Computed values

Crystal; Space group; System; observed; Theory; Remark; Result
Sb2Te3 (antimony telluride); R-3m, No. 166; +4.5% [11-20] uniaxial strain; unstrained Sb2Te3 (rhombohedral, R-3m): band gap 0.3 eV; PBE+D3(BJ); -; calculated energy band gap 0.0 eV
Sr3AsCl3; Pm-3m, No. 221; -; -; RPBE+D3; -; hole effective mass (harmonic mean over directions) 0.381 m0
Sn2TiTaO6; Pmm2, No. 25; +2% biaxial strain in (001), no Poisson relaxation; -; r2SCAN; -; "average nearest-neighbor distance 2.002 Å; shortest center-to-vertex distance in the Ta coordination polyhedron 1.845 Å; d_max from Ta to its first coordination shell 2.267 Å"
InGaPAs; P3m1; at 4 GPa; -; PW91; -; atomic volume 24 Å³ per atom
SnSiO4; C2, No. 5; under an applied pressure of 3 GPa; -; SevenNet-l3i5 (machine-learned potential); -; atomic volume 16 Å³ per atom
PbCdS2; P3m1, No. 156; in the PbCdSe2 lattice; -; PBEsol0; -; calculated E_g^dir 2.962 eV
chalcopyrite magnesium silicon phosphide; I-42d, No. 122; -; -; PBEsol; without LO-TO splitting; maximum zone-center phonon frequency (no LO-TO splitting) 480 cm^-1
NiCu; Pm-3m, No. 221; under an applied pressure of 12 GPa; -; r2SCAN; -; net spin moment 0.1 Bohr magnetons per atom
ScCu2AlO4; P-3m1; -; -; r2SCAN; -; enthalpy of formation -2.4 eV atom⁻¹
Al3GaSb4; P-43m; -; -; PW91; -; calculated energy band gap 0.5 eV
MoSeTe; P-6m2, No. 187; -; -; LDA; -; atomic volume 22 Å³ per atom
HfNiSi2; Pmma, No. 51; under an applied pressure of 12 GPa; -; BLYP; -; electronic density of states near the Fermi level (within about 0.2 eV) 0.485 states/eV per atom
Fe4N (tetrairon nitride); Pm-3m, No. 221; +0.5% [001] uniaxial strain; unstrained Fe4N (Pm-3m): net moment 1.77 μB/atom (from magnetisation measurements); revPBE; -; net spin moment 1.8 Bohr magnetons per atom
NbTaC2; P4/mmm, No. 123; -; -; PBE; without LO-TO splitting; maximum zone-center phonon frequency (no LO-TO splitting) 593 cm^-1
ZnTlInO4; R3m, No. 160; -; -; SevenNet-l3i5+D3(BJ) (machine-learned potential); -; lowest zone-center optical phonon frequency (negative if imaginary) 58.79 cm^-1
ZnIn2S4 (zinc indium sulfide); Fmm2, No. 42; -; ZnIn2S4 (phase not stated): optical gap 2.47 eV (powder, direct Tauc plot, sample DI-120 prepared at 120 C, diffuse reflectance); LDA; -; calculated energy band gap 1.3 eV